Simulation summary

orthorhombic SiS2 [Ibam], Ga substituting for Si, 1 in 12 by r2SCAN+D3(BJ) -> lattice constant a 5.354 Å, lattice constant b 9.780 Å, lattice constant c 5.551 Å, mean distance from the doped site to its 4 nearest neighbours 2.273 Å, change in volume per atom -0.188 %
chalcopyrite CdGeAs2 [I-42d] by r²SCAN -> lattice constant a 5.984 Å, lattice constant c 11.31 Å, density 5.494 g/cm³, mean distance to the nearest neighbour 2.498 Å, mean distance from Cd to its 4 nearest neighbours 2.649 Å; vs expt.: a = 5.943, c = 11.217 Å (tetragonal), density 5.6 g/cm³ (crystalline state)
As3Nb5P5Ta3 [P1], Ge(P) (next to 6 Nb), 1 in 10 by r²SCAN -> lattice constant a 3.398 Å, lattice constant b 6.251 Å, lattice constant c 13.28 Å, mean distance from the doped site to its 6 nearest neighbours 2.600 Å, change in volume per atom 0.663 %
Ge2SeTe [Pmc21] by r2SCAN+rVV10 (remark: doubtful: two programs disagree under rev-vdW-DF2) -> lattice constant a 3.985 Å, lattice constant b 4.589 Å, mean distance to the nearest neighbour 2.600 Å
AuGa5La [P4/mmm] by r²SCAN -> lattice constant a 4.519 Å, lattice constant c 7.038 Å
Ga6P2AsSb3 [P3m1] by r²SCAN -> lattice constant a 4.128 Å, lattice constant c 20.24 Å
Ba2O5W [Pnma], Mn(W), 1 in 4 by r²SCAN -> lattice constant a 7.387 Å, lattice constant b 5.764 Å, lattice constant c 11.42 Å, mean distance from the doped site to its 6 nearest neighbours 1.910 Å, change in volume per atom -0.966 %
Ge5SSe3Te [R3m] by r²SCAN -> lattice constant a 3.948 Å, lattice constant c 53.34 Å
GeS2 [I-42d] by r²SCAN -> lattice constant a 5.679 Å, lattice constant c 9.015 Å; vs expt.: a = 5.48, c = 9.143 Å (diffraction)
Ir3Y2Zn [R-3m], Rh(Ir), 1 in 12 by r²SCAN -> lattice constant a 5.499 Å, lattice constant c 12.17 Å, mean distance from the doped site to its 12 nearest neighbours 2.894 Å, change in volume per atom -0.051 %
GdCu4Ga [F-43m] by PBEsol -> lattice constant a 7.035 Å, density 9.181 g/cm³, mean distance to the nearest neighbour 2.619 Å, mean distance from Gd to its 16 nearest neighbours 2.950 Å
Cs2TaBr2I4 [C2/m] by r²SCAN -> lattice constant a 11.03 Å, lattice constant b 11.67 Å, lattice constant c 8.028 Å
Fe6MnNiPt2 [P4mm], Cr(Fe) (next to 8 Fe and 4 Ni), 4.17% Cr by PBEsol (remark: doubtful) -> lattice constant a 2.657 Å, lattice constant c 16.81 Å, mean distance from the doped site to its 12 nearest neighbours 2.507 Å, change in volume per atom -0.169 %
AlGa6Sb7 [P1] by PBEsol -> lattice constant a 4.331 Å, lattice constant b 9.651 Å, lattice constant c 10.59 Å
Cu4Se5Te [Pmmn], I(Se) (next to 4 Cu), 1 in 20 by r²SCAN -> lattice constant a 7.766 Å, lattice constant b 8.351 Å, lattice constant c 6.604 Å, mean distance from the doped site to its 4 nearest neighbours 2.668 Å, change in volume per atom 2.146 %
Co2Ga4RuY [R-3m], Sn(Ga) (13-fold site), 1 in 16 by r²SCAN -> lattice constant a 4.073 Å, lattice constant c 25.95 Å, mean distance from the doped site to its 13 nearest neighbours 2.768 Å, change in volume per atom 1.440 %
AgCr2S4 [I41/amd], Hg(Ag), 1 in 4 by PBEsol -> lattice constant a 7.092 Å, lattice constant c 10.01 Å, mean distance from the doped site to its 4 nearest neighbours 2.468 Å, change in volume per atom 1.395 %
As3Ga3InSb [Cm] by r²SCAN -> lattice constant a 7.219 Å, lattice constant b 4.174 Å, lattice constant c 13.86 Å, density 5.415 g/cm³, mean distance to the nearest neighbour 2.489 Å, mean distance from In to its 4 nearest neighbours 2.653 Å
MgCdHg2S4 [I-42m] by PBEsol -> lattice constant a 5.832 Å, lattice constant c 11.54 Å, density 5.638 g/cm³, mean distance to the nearest neighbour 2.483 Å, mean distance from Hg to its 4 nearest neighbours 2.546 Å
Hg3SeTe2 [P3m1], I(Te) (site 3 of 4), 1 in 16 by r²SCAN -> lattice constant a 4.577 Å, lattice constant c 22.38 Å, mean distance from the doped site to its 4 nearest neighbours 3.167 Å, change in volume per atom 0.980 %
AlGdNi [P-62m], Zr(Gd), 1 in 9 by PBEsol -> lattice constant a 6.822 Å, lattice constant c 3.905 Å, mean distance from the doped site to its 11 nearest neighbours 2.924 Å, change in volume per atom -1.413 %
In4O12Sn3 [P1] by HSE06 -> lattice constant a 6.163 Å, lattice constant b 6.234 Å, lattice constant c 6.267 Å
Cd2HgO3 [R-3m] by r²SCAN -> lattice constant a 3.420 Å, lattice constant c 26.83 Å, density 8.680 g/cm³, mean distance to the nearest neighbour 2.149 Å, shortest distance between two atoms 1.976 Å
K2N2O5 [P1] by HSE06 -> lattice constant a 4.595 Å, lattice constant b 5.223 Å